With GFN1-xTB (tight binding), we obtain for Al3 As3 Ga1 Sb1 (P3m1) (-1.2% equibiaxial strain in (0001)) a mean atomic volume of 22.8 Å3/atom.
With DFT (r2SCAN), we obtain for N1 V2 Zr1 (P4/nmm) a mean atomic volume of 13.0 Å3/atom.
Calculations on Pt3RhCo6 (P3m1) with hybrid DFT (HSE06) yield a mean atomic volume of 13.4 Å3/atom.
With DFT (PBEsol), we obtain for UCo5Si3 (P4/mmm) (+2.25% biaxial strain in the (001) plane) a mean atomic volume of 12.6 Å3/atom.
Calculations on Co1 Ga1 Mn1 Ti1 (F$\bar{4}$3m) with DFT-LDA yield a mean atomic volume of 11.8 Å3/atom.
Calculations on Zr3Pd2NiAl3 (P-62m) (-1% uniaxial strain along [11-20]) with DFT (r2SCAN) yield a mean atomic volume of 17.0 Å3/atom.
With HSE06+D3, we obtain for Cl1 S1 Sc1 (R3m) a mean atomic volume of 29.5 Å3/atom.
Calculations on Mn1 Pt2 Sc1 (P4/mmm) with MACE-MPA-0 (machine-learned potential) yield a mean atomic volume of 16.0 Å3/atom.
With BEEF-vdW, we obtain for VO (I-4m2) a mean atomic volume of 12.0 Å3/atom. As measured, VO (Fm-3m) has a volume of 8.74 Å³/atom (diffraction).
Calculations on F1 Lu1 O3 Se1 (P$\bar{1}$) (-0.5% equibiaxial strain in (001)) with PET-OMat-S (machine-learned potential) yield a mean atomic volume of 16.0 Å3/atom.
With HISS, we obtain for As1 C1 Co2 Cr4 (P$\bar{3}$m1) a mean atomic volume of 10.6 Å3/atom.
With DFT (PBEsol), we obtain for C3 Ge4 Si6 Sn1 (Cm) (ε_[100] = +1.5%, uniaxial) a mean atomic volume of 16.2 Å3/atom.